Simulation summary

[r²SCAN+rVV10] Ca4BiSbO(110) surface (space group I4mm, tetragonal), terminated by half a plane of Ca over Ca2BiSbO, from the bulk band edges: E_vac − E_VBM = 2.7 eV
[r²SCAN+rVV10] AgAlTeSe(110) surface (space group Cc, monoclinic), terminated by Ag over Te and Ag, from the bulk band edges: E_vac − E_VBM = 5.4 eV
[r²SCAN+U] alpha-CoV2O6(001) surface, terminated by O over V, from the bulk band edges: E_vac − E_VBM = 6.7 eV
[DFT-HSE06] CuAuGa2O4(10-12) surface (space group P-6m2, hexagonal), terminated by half a plane of O over CuO, from the bulk band edges: E_vac − E_VBM = 5.8 eV
[DFT-r2SCAN] YSbF8 (space group P21/m), (101) surface, ending in 2 F over 2 F and F, from the bulk band edges: E_vac − E_VBM = 10.0 eV
[DFT-r2SCAN] arsenopyrite-type RuSbS(010) surface, terminated by SbS over Ru, from the bulk band edges: E_vac − E_VBM = 5.2 eV
[DFT-r2SCAN] ZrSnGe2O7(100) surface (space group C2, monoclinic), terminated by O over half a plane of O, Ge, half a plane of O and ZrSnO, from the bulk band edges: E_vac − E_VBM = 5.8 eV
[DFT-HSE06] SO3(100) surface (space group P21/c, monoclinic), terminated by 2 O over S, from the bulk band edges: E_vac − E_VBM = 10.6 eV
[DFT-r2SCAN] RhAsS(001) surface (space group Pca21, orthorhombic), terminated by As over Rh, from the bulk band edges: E_vac − E_VBM = 5.8 eV
[DFT-HSE06] AgFeS2 (space group I-42d), (101) surface, ending in Ag over S, from the bulk band edges: E_vac − E_VBM = 6.4 eV
[r²SCAN+U+rVV10] CdI2-type CoBr2(0001) surface, terminated by Br over Co, from the bulk band edges: E_vac − E_VBM = 7.1 eV
[DFT-HSE06] Sn2OF5(001) surface (space group C2/m, monoclinic), terminated by half a plane of Sn over F, from the bulk band edges: E_vac − E_VBM = 7.5 eV
[DFT-HSE06] Cd4ZnTe5 (space group R3m), (01-120) surface, ending in Cd4ZnTe5 over Cd4ZnTe5, from the bulk band edges: E_vac − E_VBM = 5.6 eV
[DFT-HSE06] Ce2NCl3(011) surface (space group Ibam, orthorhombic), terminated by Ce over Cl, from the bulk band edges: E_vac − E_VBM = 4.9 eV
[r²SCAN+rVV10] In2Se3 (space group Cc), (010) surface, ending in InSe2 over Se, from the bulk band edges: E_vac − E_VBM = 5.6 eV
[DFT-HSE06] CuScSnSeS2(100) surface (space group Cmcm, orthorhombic), terminated by CuScSnSeS2 over CuScSnSeS2, from the bulk band edges: E_vac − E_VBM = 5.3 eV
[DFT-r2SCAN] CaNb2O4(110) surface (space group Pbcm, orthorhombic), terminated by 2 Nb over 4 O and Ca, from the bulk band edges: E_vac − E_VBM = 3.7 eV
[DFT-HSE06] Ti3SnO8 (space group P2), (100) surface, ending in 2 O over TiSn, from the bulk band edges: E_vac − E_VBM = 9.0 eV
[r²SCAN+rVV10] ordered AgInTe0.5S1.5(20-1) surface (space group C2, monoclinic), terminated by S over In, from the bulk band edges: E_vac − E_VBM = 5.7 eV
[DFT-HSE06] TlTbS2(0001) surface (space group R-3m, rhombohedral), terminated by half a plane of Tl over S, from the bulk band edges (remark: 4f levels left out): E_vac − E_VBM = 4.2 eV
[DFT-HSE06] Ca2Al2SiO7(10-1) surface (space group P21, monoclinic), terminated by O over AlO, from the bulk band edges: E_vac − E_VBM = 7.7 eV
[DFT-HSE06] tetragonal SrTiO3(001) surface, terminated by TiO2 over SrO, from the bulk band edges: E_vac − E_VBM = 7.3 eV; vs expt.: SrTiO3 (cubic perovskite, Pm-3m): ionisation energy 7.5 eV ((001) face, photoelectron spectroscopy)
[DFT-HSE06] Sr3AlN3(100) surface (space group P21/c, monoclinic), terminated by 2 Sr over N, from the bulk band edges (remark: The ionisation energy lies outside the usual range, so it may be wrong): E_vac − E_VBM = 1.9 eV
[DFT-HSE06] PtSnO4(100) surface (space group I41md, tetragonal), terminated by O over PtSnO2, from the bulk band edges: E_vac − E_VBM = 8.2 eV